Calculated properties

AM05 gives H2 Hf1 S1 in Pmn21, no. 31 a calculated E_gap of 0.17 eV.

HSE06 hybrid DFT gives ordered Cd0.8Hg0.2Te in Imm2, no. 44 a calculated E_gap of 1.15 eV. In the lab, Cd0.8Hg0.2Te (alloy, F-43m) shows a band gap of 1.05 eV (300 K, optical transmission).

HSE06 hybrid DFT gives Hg3CdSe2Te2 in R3m a calculated E_gap of 0.00 eV.

HSE03 gives Ag2 Ca1 Se1 Te1 in P3m1, no. 156 a calculated E_gap of 1.06 eV.

HISS gives Ga1 In3 Mg2 O8 in R-3m, no. 166 a calculated E_gap of 4.62 eV.

HISS predicts that Li3 Tl1 in Fm-3m, no. 225 (+1% equibiaxial strain in (111)) has a calculated E_gap of 0.00 eV.

HSE06 hybrid DFT gives Bi1 Li1 O6 Ti2 in Pmm2, no. 25 a calculated E_gap of 4.34 eV.

CAM-B3LYP predicts that Ba6ZrSe5S3 in Fmm2 has a calculated E_gap of 5.62 eV.

HSE06 hybrid DFT gives Al1 In3 N2 Sb2 in Pm, no. 6 a calculated E_gap of 0.00 eV.

r2SCAN meta-GGA predicts that Ga1 H4 In1 Na2 in Amm2, no. 38 (+0.8% uniaxial strain parallel to [001]) has a calculated E_gap of 1.17 eV.

GGA-PBEsol predicts that manganese aluminium boride MAB phase (+3% biaxial strain in (001), no Poisson relaxation) has a calculated E_gap of 0.00 eV. In the lab, unstrained Mn2AlB2 (Cmmm) shows a band gap of 0 eV (metallic, no gap).

GGA-PBEsol predicts that titanium(III) nitride in Cmcm, no. 63 (cell parameters taken from MoN) has a calculated E_gap of 0.00 eV. In the lab, unstrained TiN (phase not stated) shows a band gap of 0 eV (metallic, no gap).

LAK predicts that Pd2RhAl3 in P-3m1 has a calculated E_gap of 0.00 eV.

DD-r2SCANH predicts that In5GaAl2O12 in P1 has a calculated E_gap of 4.62 eV.

rev-vdW-DF2 predicts that Bi2 S2 Se1 in R-3m, no. 166 has a calculated E_gap of 0.48 eV.

rVV10 predicts that Hf1 Mo1 O8 W1 in P3m1, no. 156 (remark: doubtful: it relaxed to a cell whose proportions differ from the given one's by over 8%) has a calculated E_gap of 3.37 eV.